Simulation summary

DFT-LDA run on ScInN₂ (R3m), pressure: 2.5 GPa finished: hole mass (harmonic mean over directions) = 0.932 m_e
optB88-vdW run on rhombohedral KNbO₃ (R3m), pressure: 4 GPa (remark: doubtful) finished: hole mass (harmonic mean over directions) = 1.514 m_e
DFT (PBEsol) run on BaFBr (P4/nmm), lattice fixed to that of BaFCl finished: hole mass (harmonic mean over directions) = 0.994 m_e
DFT (PBEsol) run on ScYGaN₃ (P3m1), lattice fixed to that of ScInGaN₃ finished: hole mass (harmonic mean over directions) = 0.603 m_e
MS2 run on LiMgAs (F4̄3m) finished: hole mass (harmonic mean over directions) = 0.335 m_e
TPSS run on Cu₂O (Pn3̄m), pressure: 8 GPa finished: hole mass (harmonic mean over directions) = 0.332 m_e [experimental value: Cu2O (cuprite, Pn-3m) at ambient pressure: hole mass 0.58 m_e]
DFT-LDA run on CdZn₂S₃ (P3m1) finished: hole mass (harmonic mean over directions) = 0.370 m_e
DFT (r2SCAN) run on MgIn₂GeN₄ (I4̄) finished: hole mass (harmonic mean over directions) = 0.397 m_e
DFT (PBE) run on ZrSiC₂ (R3m) finished: hole mass (harmonic mean over directions) = 0.737 m_e
DFT-LDA run on HfPtSi (F4̄3m) finished: hole mass (harmonic mean over directions) = 0.440 m_e
DFT (PBEsol) run on Sr₄H₄Br₃Cl (I4mm) finished: hole mass (harmonic mean over directions) = 0.753 m_e, shear modulus (Hill average) = 22.80 GPa, Young's modulus (Hill average) = 57.22 GPa, highest zone-centre vibration of the computed cell = 937.1 cm⁻¹, energy of mixing from SrHCl and SrHBr in the P4/nmm structure = 4.952 meV/atom, Poisson's ratio (Hill average) = 0.255
PBE+D3 run on zinc-blende AlAs (F-43m), at 2 GPa finished: hole mass (harmonic mean over directions) = 0.245 m_e
DFT-LDA run on rutile SnO2 (P42/mnm), +0.75% biaxial strain in the (001) plane finished: hole mass (harmonic mean over directions) = 1.462 m_e, energy relative to the unstrained cell = 1.278 meV/atom, mean in-plane stress, positive in tension = 2.303 GPa
DFT (r2SCAN) run on CdCS₃ (R3̄c) finished: hole mass (harmonic mean over directions) = 0.885 m_e
optB88-vdW run on AlSb, [111] axis strained uniaxially by +1.5% finished: hole mass (harmonic mean over directions) = 0.160 m_e, energy relative to the unstrained cell = 1.839 meV/atom, uniaxial stress, positive in tension = 1.317 GPa [experimental value: unstrained AlSb (F-43m): hole mass 0.4 m_e (mean value)]
GLLB-SC run on zinc-blende ZnS, pressure: 3 GPa finished: hole mass (harmonic mean over directions) = 0.404 m_e [experimental value: ZnS (zincblende, F-43m) at ambient pressure: hole mass 0.59 m_e (300 K)]
DFT-LDA run on B₄Sb₃P (P4̄3m) finished: hole mass (harmonic mean over directions) = 0.332 m_e, energy of mixing from BP and BSb in the F-43m structure = 87.70 meV/atom
revPBE run on cubic BAs (F-43m), +3% biaxial strain in the (001) plane finished: hole mass (harmonic mean over directions) = 0.212 m_e
rSCAN run on GaAl₂P₂As (P3m1) finished: hole mass (harmonic mean over directions) = 0.240 m_e
DFT (PBEsol) run on InP finished: hole mass (harmonic mean over directions) = 0.111 m_e, shear modulus (Hill average) = 32.27 GPa, Young's modulus (Hill average) = 83.41 GPa, elastic constant C11 = 94.68 GPa, elastic constant C12 = 53.01 GPa [experimental value: hole mass 0.64 m_e, shear modulus 34.3 GPa (isotropic average of measured elastic constants), Young's modulus 86 GPa, C11 101.1 GPa (zincblende, 300 K), C12 57.6 GPa (single crystal, 298 K)]
LAK run on MgAl2O4 spinel (Fd-3m), -3% uniaxial strain along [001], other dimensions held (remark: doubtful) finished: hole mass (harmonic mean over directions) = 2.616 m_e
DFT (PBEsol) run on BaS₃ (P4̄2₁m) finished: hole mass (harmonic mean over directions) = 0.801 m_e, shear modulus (Hill average) = 25.98 GPa, Young's modulus (Hill average) = 64.39 GPa, elastic constant C11 = 66.75 GPa, elastic constant C12 = 36.70 GPa
DFT (PBEsol) run on Li₂CP₂ (I4/mmm) (remark: doubtful) finished: hole mass (harmonic mean over directions) = 0.289 m_e
WC run on antifluorite Rb2Te (Fm-3m) (remark: doubtful) finished: hole mass (harmonic mean over directions) = 2.211 m_e
DFT (PBEsol) run on half-Heusler ZrNiGe (F4̄3m) finished: hole mass (harmonic mean over directions) = 0.598 m_e, shear modulus (Hill average) = 86.30 GPa, Young's modulus (Hill average) = 217.8 GPa, elastic constant C11 = 268.9 GPa, elastic constant C12 = 93.86 GPa
WC run on B3 ZnO, pressure: 15 GPa finished: hole mass (harmonic mean over directions) = 0.378 m_e [experimental value: ZnO (wurtzite, P63mc) at ambient pressure: hole mass 0.59 m_e (single value)]
r2SCAN+D4 run on In₂AlN₃ (Imm2), lattice fixed to that of Ga₂AlN₃ finished: hole mass (harmonic mean over directions) = 0.474 m_e
PBE+D4 run on zinc-blende BP, strained +2.25% in shear between [110] and [001] finished: hole mass (harmonic mean over directions) = 0.292 m_e, energy relative to the unstrained cell = 3.524 meV/atom, shear stress = 4.398 GPa
GFN1-xTB (tight binding) run on 3C-SiC (F-43m), -3.6% biaxial strain in the (001) plane, other dimensions held (remark: doubtful) finished: hole mass (harmonic mean over directions) = 0.749 m_e [experimental value: unstrained SiC (3C, F-43m): hole mass 0.45 m_e]
DFT (r2SCAN) run on GaAlN2 (R3m), +1.6% biaxial strain in the (0001) plane finished: hole mass (harmonic mean over directions) = 0.500 m_e, energy relative to the unstrained cell = 8.181 meV/atom, mean in-plane stress, positive in tension = 7.514 GPa
DFT (PBE) run on CdTe, +2.4% biaxial strain parallel to (001) finished: hole mass (harmonic mean over directions) = 0.111 m_e, energy relative to the unstrained cell = 4.591 meV/atom, mean in-plane stress, positive in tension = 0.828 GPa [experimental value: unstrained CdTe (zincblende, F-43m): hole mass 0.66 m_e (77 K)]
DFT (PBEsol) run on scheelite-type SrMoO₄ finished: hole mass (harmonic mean over directions) = 2.442 m_e, shear modulus (Hill average) = 33.64 GPa, Young's modulus (Hill average) = 87.31 GPa, elastic constant C11 = 120.2 GPa, elastic constant C12 = 61.89 GPa, elastic constant C13 = 46.10 GPa [experimental value: shear modulus 33 GPa, Young's modulus 87 GPa, C11 115.4 GPa (tetragonal), C12 59.9 GPa (tetragonal), C13 48 GPa (ultrasound velocities)]